Computed values

H6 La1 Na1 Os1 (space group F-43m), point defect Ba_Na, substitution level 1/8 by r2SCAN (remark: doubtful: the moment doesn't fit the electron count, so bands are partly filled on this k-mesh) -> calculated largest gap near E_F 2.658 eV, calculated energy of the lowest unoccupied state relative to the highest occupied state 0.000 eV
In2 N1 Sr4 (space group I4₁/amd), point defect B_N, substitution level 1/4 by LDA (remark: doubtful: a missing or small moment may come from starting with too little spin, or none) -> density of states within about 0.4 eV of the Fermi energy 0.664 states/eV per atom
As3 Ga8 P5 (space group R3m), neutral point defect V_P (site 5 of 5), calculated in a cell of 48 atoms by PBEsol -> calculated energy of the lowest unoccupied state relative to the highest occupied state 0.000 eV
Ti2Mo2CN (space group Imm2), (010) surface, 8.4 Å film by r2SCAN -> density of states within about 0.2 eV of the Fermi energy 0.768 states/eV per atom
Pt1 Ru1 (space group C2/m) by PBEsol -> density of states within about 0.4 eV of the Fermi energy 1.010 states/eV per atom
Cd2 Mg2 S3 Te1 (space group P3m1), (11-20) surface, 8.4 Å slab by r2SCAN -> electron affinity χ 3.52 eV
As1 P2 Sr1 (space group P-1) by PBEsol -> calculated band-gap energy 0.24 eV
Bi2 Ga1 Hf3 Zr3 (space group P-62m), neutral point defect V_Zr, 27-atom supercell, elemental reference states by r2SCAN+rVV10 -> energy of formation 2.77 eV
Nb3 V5 (space group Cmmm), (010) surface, 11.1 Å slab by r2SCAN -> mean nearest-neighbor separation 2.586 Å, separation of the film's two opposite outermost atomic planes 9.055 Å, smallest interatomic separation 2.486 Å
Ga1 Mg1 Ni1 Ru1 (space group F-43m), neutral point defect V_Ni, 32-atom supercell, elemental reference states by r2SCAN (remark: doubtful) -> energy of formation 1.17 eV
Al1 Ga1 S1 Se1 (space group P-3m1), neutral point defect V_S, 32-atom supercell, elemental reference states by LDA (remark: doubtful: the cell, or its vacuum, may be too small for this result) -> energy of formation 3.01 eV
Mo4 Ni1 Pt2 Ru1 (space group Amm2) by r2SCAN -> volume per atom 14.6 Å3/atom
IrInO4 (space group P21/c), neutral Li interstitial, 24-atom cell, from the pure elements by MS0 (remark: doubtful: it includes the strain energy of another functional's geometry) -> energy of formation -2.44 eV
Au3 Ca1 Y2 (space group P4/mmm), point defect Pt_Au (14-fold site), substitution level 1/12 by r2SCAN+rVV10 -> density of states within about 0.4 eV of the Fermi energy 0.546 states/eV per atom
Sr2NiCuAs2 (space group P-6m2), neutral Cu-on-As antisite (next to 3 Ni), 24-atom cell, from the pure elements by HSE06 (remark: doubtful: it includes the strain energy of another functional's geometry) -> energy of formation 3.24 eV
As1 Sb1 Sc2 (space group P6₃/mmc), point defect Sn_Sb, substitution level 1/8 by r2SCAN -> substitution energy 1.35 eV
Bi1 Ga2 P1 (space group I-42d), (110) surface, 10.4 Å slab by HISS -> calculated band-gap energy 1.25 eV
CrPS4 (space group C2/m), sheet, 2 layers by rev-vdW-DF2 -> ionization potential 5.84 eV
Hf5S6Se4 (space group C2/m) by HSE06+D3(BJ) -> calculated band-gap energy 1.51 eV [experiment: HfS1.2Se0.8 (alloy, CdI2-type layered hexagonal, P-3m1): band gap 1.66 eV (300 K, optical absorption)]
IrO2 (space group Pa-3) by revTPSS (remark: doubtful: the average over energy may be far from the value at the Fermi level itself, and can even change the other way) -> density of states within about 0.4 eV of the Fermi energy 0.625 states/eV per atom
Cr1 Ir1 (space group P-6m2), (11-20) surface, 12.0 Å slab by LDA -> density of states within about 0.2 eV of the Fermi energy 1.062 states/eV per atom
Ni5As (space group C2/m), Zn substituting for As, 1 in 6 by PBEsol -> density of states within about 0.4 eV of the Fermi energy 1.393 states/eV per atom, spin polarization P close to the Fermi level -8.57 %, M_tot per cell 2.355 Bohr magnetons, largest on-site spin moment 0.183 Bohr magnetons
θ-CuGa2 (space group P4/mmm), (001) surface, 5.8 Å film by LDA -> density of states within about 0.2 eV of the Fermi energy 0.483 states/eV per atom
Mg2 Rh1 Sr1 (space group Cmcm) by PBEsol (remark: without LO-TO splitting) -> highest optical phonon frequency at Γ 274 cm-1
Ir1 Se1 Sn1 (space group P2₁/c), point defect In_Sn, substitution level 1/12 by LDA -> calculated largest gap near E_F 0.399 eV, calculated energy of the lowest unoccupied state relative to the highest occupied state 0.000 eV
Cr1 La2 O6 (space group C2/c), (001) surface, 12.0 Å slab by r2SCAN -> γ_surf 0.73 J/m2
TaVRuAl (space group F-43m) by v2-sregTM -> density of states within about 0.2 eV of the Fermi energy 0.187 states/eV per atom, average Fermi velocity 2.573 10⁵ m/s, spin polarization P close to the Fermi level -30.25 %, largest on-site spin moment 2.143 Bohr magnetons
C1 Hf8 N4 (space group R-3m), point defect S_N (site 2 of 2), substitution level 1/8 by PBEsol -> substitution energy 2.12 eV
Ga3 Mg10 Zn3 (space group P-62m) by SCAN -> density of states within about 0.4 eV of the Fermi energy 0.351 states/eV per atom
Cd3 Mg3 Se4 Te2 (space group P3m1) by HSE06 -> calculated largest gap near E_F 1.419 eV, calculated energy of the lowest unoccupied state relative to the highest occupied state 1.419 eV
Cs3RbNi2Bi4 (space group Amm2) by PET-OMat-S+D3(BJ) (machine-learned potential) -> ω_max(Γ) of the simulation cell 237.3 cm-1, ΔH_mix relative to Cs₂NiBi₂ (Cmcm) and Rb₂NiBi₂ (Cmcm) -2.064 meV/atom
Ag1 As1 S1 (space group Pnma) by HSE06 (remark: doubtful: it includes the strain energy of another functional's geometry) -> formation energy per atom -0.14 eV atom⁻¹